ordered NiSi0.5Ge0.5 (space group Pmc21), -0.75% uniaxial strain along [010] by MACE-MPA-0 (machine-learned potential) → energy relative to the unstrained structure 0.238 meV per atom, σ (uniaxial, tension positive) -0.776 GPa
TlGaSTe (space group Pm) by DFT (PBE) → direction-averaged hole mass mh (harmonic mean) 0.886 m₀
rhombohedral Sb (space group R-3m), -1.2% biaxial strain in the (0001) plane by PET-OMat-S (machine-learned potential) → average volume per atom 31.7 Å3/atom [expt.: unstrained Sb (R-3m): volume 29.96 Å³/atom (4 K, diffraction)]
GeSi2O6 (space group C2), +2% uniaxial strain along [001] by rigid-ion Morse (force field) → min. optical phonon freq. at Γ (imag. as negative) 136.7 cm⁻¹
Ba2RhVO6 (space group Fm-3m) by PBE+U → unit-cell parameter a 7.996 Å
SnGeO4 (space group Pnc2) by PBE0@PBE → calculated direct gap Eg,dir 3.431 eV
ordered Ga0.75Al0.25P0.5As0.5 (space group Cm) by DFT (PBE) (remark: doubtful) → static k value 13.6
Co5Ni (space group P2/m), +1.5% biaxial strain in the (001) plane by r2SCAN+rVV10 → density of states within about 0.2 eV of the Fermi energy 0.909 states/eV per atom, spin polarization around the Fermi energy -70.93 %, maximum local spin moment 1.939 μ_B